Volume: theory against experiment

### Cs2Pd3USe6 (Fmmm)
| source | value | notes |
|---|---|---|
| r2SCAN+rVV10 | 28.9 Å³/atom | calculated |
| lab | 28.64 Å³/atom | 100 K, diffraction |

### C9H12N2O (P21)
| source | value | notes |
|---|---|---|
| r2SCAN+rVV10 | 8.26 Å³/atom | calculated |
| lab | 8.90 Å³/atom | 173 K, diffraction |

### Ba2Cu2P2Te2O13 (C2/c)
| source | value | notes |
|---|---|---|
| r2SCAN | 14.04 Å³/atom | calculated |
| r2SCAN+U | 14.02 Å³/atom | calculated |
| lab | 13.79 Å³/atom | 293 K, diffraction |

### C12H6Se6 (C2/c)
| source | value | notes |
|---|---|---|
| r2SCAN+D3(BJ)-ATM+SOC | 15.32 Å³/atom | calculated |
| BEEF-vdW | 17.42 Å³/atom | calculated |
| LDA | 14.04 Å³/atom | calculated |
| lab | 16.01 Å³/atom | 295 K, diffraction |

### NiAs-type VS
| source | value | notes |
|---|---|---|
| r2SCAN | 13.25 Å³/atom | calculated |
| PBEsol | 12.76 Å³/atom | calculated |
| PBE | 13.31 Å³/atom | calculated |
| lab | 14.21 Å³/atom | diffraction |

### L12 Pt3Ag
| source | value | notes |
|---|---|---|
| PBEsol | 15.28 Å³/atom | calculated |
| LDA | 14.92 Å³/atom | calculated |
| r2SCAN | 15.62 Å³/atom | calculated |
| lab | 14.83 Å³/atom | diffraction |

### C3H5CuIN3S (P21/c)
| source | value | notes |
|---|---|---|
| r2SCAN+rVV10 | 13.1 Å³/atom | calculated |
| lab | 13.71 Å³/atom | 293 K, diffraction |

### Tb(SO4)(OH) (P21/c)
| source | value | notes |
|---|---|---|
| r2SCAN | 11.12 Å³/atom | calculated |
| lab | 11.14 Å³/atom | 100 K, diffraction |